Simulation summary

Task: estimate the HSE06 result for FeLa4Sb2Se10 (Pbcm, No. 57).
Answer: computed band gap Eg 1.8 eV

In the lab, LuVO4 (I41/amd) shows a band gap of 3.76 eV (optical absorption).
Q: What does optB86b-vdW give for zircon lutetium vanadate?
A: The computed band gap Eg is 2.9 eV.